Computed values

formula & expt. & theory & volume [Å³ per atom] \\
\hline
full-Heusler YPd2Pb & volume 19.46 Å³/atom (diffraction) & r²SCAN & 20 \\